## Cu3Ir4Ge2 in P-3m1
r2SCAN results
lattice parameter a: 4.164 Å
cell length c: 7.946 Å
crystallographic density Dx: 15.38 g/cm³
mean distance to the closest neighbouring atom: 2.503 Å

## AgGeSeS2 in C2/m
r2SCAN+D3(BJ) results
lattice parameter a: 13.12 Å
b lattice parameter: 3.542 Å
cell length c: 9.921 Å
crystallographic density Dx: 4.669 g/cm³
mean distance to the closest neighbouring atom: 2.306 Å
β (conventional cell): 93.42 °

## MgAs₂ in I4₁22, #98
r2SCAN results
lattice parameter a: 7.937 Å
cell length c: 4.598 Å
crystallographic density Dx: 3.994 g/cm³
mean distance to the closest neighbouring atom: 2.529 Å
average distance from Mg to its 4 nearest neighbors: 2.666 Å

## MoFr₂OI₅ in I4mm, #107, -1.5% uniaxial deformation along [110]
HSE06 results
remark: not the ground state
lattice parameter a: 8.307 Å
cell length c: 11.82 Å
crystallographic density Dx: 4.855 g/cm³
mean distance to the closest neighbouring atom: 2.859 Å
min. Fr–1NN distance: 4.144 Å
longest Fr bond length in the first coordination shell: 4.284 Å

## Ru₄GeSi₃ in R3, #146
r2SCAN results
lattice parameter a: 6.680 Å
cell length c: 8.286 Å
crystallographic density Dx: 8.731 g/cm³
mean distance to the closest neighbouring atom: 2.395 Å
min. Si–1NN distance: 2.386 Å
longest Si bond length in the first coordination shell: 2.982 Å

## Hf₃Si₂ in P4/mbm, #127, -2% (110) biaxial strain
r2SCAN results
lattice parameter a: 6.979 Å
cell length c: 3.588 Å
crystallographic density Dx: 11.25 g/cm³
mean distance to the closest neighbouring atom: 2.598 Å
min. Hf–1NN distance: 2.664 Å
longest Hf bond length in the first coordination shell: 2.792 Å
observed: unstrained Hf3Si2 (U3Si2 type, P4/mbm): a = 7 Å, density = 10.92 g/cm³

## K₃Rb₃TeS₂Se₃ in R3, #146, -1.5% uniaxial deformation along [11̄00]
HSE06 results
lattice parameter a: 9.109 Å
cell length c: 18.59 Å
crystallographic density Dx: 2.959 g/cm³
mean distance to the closest neighbouring atom: 2.866 Å
min. Rb–1NN distance: 3.509 Å
longest Rb bond length in the first coordination shell: 4.504 Å

## tetragonal Heusler CoRh₂Sb
r2SCAN results
lattice parameter a: 4.026 Å
cell length c: 7.186 Å
crystallographic density Dx: 11.02 g/cm³
mean distance to the closest neighbouring atom: 2.698 Å
observed: a = 4.04, c = 7.08 Å

## antiperovskite Sc3InN in Pm-3m
r2SCAN results
lattice parameter a: 4.455 Å
crystallographic density Dx: 4.954 g/cm³
mean distance to the closest neighbouring atom: 2.412 Å
average distance from Sc to its 2 nearest neighbors: 2.227 Å
observed: a = 4.448 Å (diffraction)

## Pb₃CdS₃Se in R3m, #160
PBEsol results
lattice parameter a: 4.120 Å
cell length c: 40.34 Å
crystallographic density Dx: 7.637 g/cm³
mean distance to the closest neighbouring atom: 2.882 Å

## GaAl2As3 in I-4m2, +1% uniaxial strain along [001]
r2SCAN results
lattice parameter a: 4.002 Å
cell length c: 17.18 Å
crystallographic density Dx: 4.207 g/cm³
mean distance to the closest neighbouring atom: 2.459 Å
min. Ga–1NN distance: 2.462 Å
longest Ga bond length in the first coordination shell: 2.462 Å

## cubic zinc(II) sulfide, -2% (111) biaxial strain
r2SCAN results
lattice parameter a: 5.338 Å
crystallographic density Dx: 4.258 g/cm³
mean distance to the closest neighbouring atom: 2.308 Å
min. S–1NN distance: 2.308 Å
longest S bond length in the first coordination shell: 2.324 Å
strain perpendicular to the (111) plane: 1.239 %
observed: unstrained ZnS (sphalerite, F-43m): a = 5.4 Å, density = 4.04 g/cm³ (298 K)